First-principles data

α-trisilicon tetranitride, +3% biaxial strain in the (0001) plane
functional: GGA-PBE
computed lowest direct bandgap: 4.022 eV
experiment: unstrained Si3N4 (P31c): optical gap 5.6 eV (powder, diffuse reflectance edge)